Calculated properties

fresnoite (Ba2TiSi2O8) | r2SCAN meta-GGA (remark: without LO-TO splitting) | highest zone-center phonon 1037 cm-1
cesium antimony iodide in P-3m1, #164 | DD-r2SCANH with spin-orbit coupling | calculated band gap 2.12 eV [measured: band gap = 1.95 eV (layered polymorph, powder, UV-vis reflectance)]
rock-salt BaS in Fm-3m | r2SCAN+rVV10 with independent particles and HSE06's gap | electronic permittivity by independent particles 4.40 | Abbe number 14.2 | spread of the onset of absorption between polarisations 0.00 eV | limiting solar efficiency of a film 500 nm thick 2.4 % | absorption coefficient at 589 nm 0.00 per μm [measured: electronic permittivity = 4.64 (rock-salt)]
CsLaZnTe3 in Cmcm | r2SCAN meta-GGA | electronic permittivity by r2SCAN 5.83
Li7Pd2 in P-3m1 | r2SCAN meta-GGA | magnetic moment 0.00 μB/atom
Ca2PdGe3 in P6/mmm, #191 | r2SCAN meta-GGA | least plasma energy over polarisations 3.01 eV | share of sunlight that a flat surface absorbs 54 % | plasmonic quality −ε1/ε2 at 633 nm 0.00 | reflectance at 633 nm 37 % | transmittance of daylight through a film 10 nm thick 26 % | contrast of the reflectance between polarisations at 633 nm 26 points
PrMgNi4 in F-43m | r2SCAN meta-GGA | density 7.60 g/cm³ | energy above competing phases -29 meV/atom | states at Fermi level 0.56 per eV per atom
Ra2CuHg in Amm2, #38 | r2SCAN meta-GGA | volume 38.8 Å³/atom
Tl2CaSe2 in R-3m, #166 | r2SCAN meta-GGA | electronic permittivity by r2SCAN 7.55
Ti2O3(C2O4) in C2/m | r2SCAN+D4 | static dielectric constant 18.0
selenium dioxide in Cc, #9 | DFT (PBEsol) | volume 15.1 Å³/atom [measured: SeO2 (P42/mbc): volume = 14.65 Å³/atom (173 K, diffraction)]
lanthanum iodide in Cmcm, #63 | r2SCAN+rVV10 | mean electron mass within the layers 1.40 mₑ
tin tungstate in P2_1/c, #14, gap: G0W0 | G₀W₀@r2SCAN | calculated least direct gap by G0W0, before the exciton 3.69 eV
CsZr2Te6 in Immm, #71, wavelength: 633, thickness: 10 | r2SCAN, for the best-conducting or the mean polarisation | energy of the lowest plasmon for the best-conducting or the mean polarisation 12.42 eV | photon energy at which transitions between bands give an ε2 of 1 for the best-conducting or the mean polarisation 0.84 eV
Pt2O3F2 in C2/c, #15 | r2SCAN meta-GGA | formation energy -0.82 eV/atom
CrSeS in C2/m, #12 | r2SCAN+rVV10 | density-of-states mass of the electrons 0.97 mₑ | electron mass in the lightest direction 0.17 mₑ | electron mass in the heaviest direction 2.79 mₑ | electrons' distance to the next band at their edge 0.40 eV | density-of-states mass of the holes 1.39 mₑ | hole mass in the lightest direction 0.23 mₑ
calcium bromide chloride in Pca2_1, #29 | r2SCAN meta-GGA | volume 28.1 Å³/atom
Li3Ge in Fm-3m, #225 | r2SCAN, for the best-conducting or the mean polarisation | energy of the lowest plasmon for the best-conducting or the mean polarisation 2.34 eV
CuTe in F-43m | r2SCAN+rVV10 | least plasma energy over polarisations 6.00 eV | share of sunlight that a flat surface absorbs 27 % | plasmonic quality −ε1/ε2 at 633 nm 4.28 | reflectance at 633 nm 85 % | transmittance of daylight through a film 10 nm thick 85 % | contrast of the reflectance between polarisations at 633 nm 0 points
La3PSe3 in Pm-3m, #221 | DD-r2SCANH with spin-orbit coupling | calculated band gap 1.15 eV
MgPdP in P-62m, #189 | r2SCAN meta-GGA | volume 15.6 Å³/atom
K2Li2(SeO3)(SeO4) in Pc | r2SCAN meta-GGA | density 2.82 g/cm³ | cohesive energy 3.87 eV/atom
Ti2W in P-3m1, #164 | DFT (PBEsol) | logarithmic mean energy of the phonons that couple 16.7 meV | London penetration depth without defects 53 nm | coherence length without defects 17 nm | spread of the superconducting gap over the Fermi surface 36 % | product of λ and the phonons' mean square energy 404 meV²
In2GeI4 in Pbam, #55 | r2SCAN+rVV10 | formation energy -0.39 eV/atom